Simulation summary

1. SrZrO3 (Cmcm), -2.25% biaxial strain in the (001) plane, other dimensions held: DFT (PBEsol) mean in-plane stress, positive in tension -8.824 GPa
2. AsBiK₂S₆Sn (P3): MACE-MPA-0 (machine-learned potential) formation energy -0.62 eV/atom
3. rhombohedral AlLaO₃, +0.8% axial strain in the [1-100] direction: DFT-LDA (remark: without LO-TO splitting) highest zone-center phonon 773 cm-1
4. cubic perovskite NbO₃Sr (Pm-3m): DFT (PBEsol) (remark: doubtful) density 5.848 g/cm³
5. N₅Nb₄Ta (Amm2), under biaxial strain of +0.75% in the (001) plane: r2SCAN meta-GGA density of states within about 0.2 eV of the Fermi level 0.065 states/eV per atom, energy relative to the unstrained cell 2.839 meV/atom, mean in-plane stress, positive in tension 5.560 GPa
6. Co₂Pd (Immm), under biaxial strain of -3% in the (001) plane: SevenNet-0 (machine-learned potential) (remark: doubtful: it relaxed to a cell whose proportions differ from the given one's by over 8%) energy relative to the unstrained cell 16.84 meV/atom, mean in-plane stress, positive in tension -6.979 GPa
7. Pb5Si3C4 (Pm): PET-OMat-S (machine-learned potential) volume 23.1 Å³/atom
8. NdNiO₃ (Pm-3m), under 3 GPa: rSCAN calculated band gap 0.00 eV [experiment: NdNiO3 (insulating perovskite, P21/c) at ambient pressure: band gap 0.2 eV (optical measurement)]
9. zinc-blende CSi, -1.5% axial strain in the [001] direction: vdW-DF-cx (remark: doubtful: the result may have an error that comes from the set-up or the analysis) electron effective mass 0.30 m_e [experiment: unstrained CSi (zincblende, F-43m): electron mass 0.31 m_e]
10. AsIn₂P (P-4m2), under biaxial strain of -1.2% in the (001) plane: r2SCAN meta-GGA lowest optical phonon at the zone centre (negative if imaginary) 59.45 cm⁻¹
11. Hf2GeSn (R3m): PET-OMat-S (machine-learned potential) (remark: without LO-TO splitting) highest zone-center phonon 200 cm-1
12. FHg₂I (I4mm): HSE06@PBE calculated band gap 2.71 eV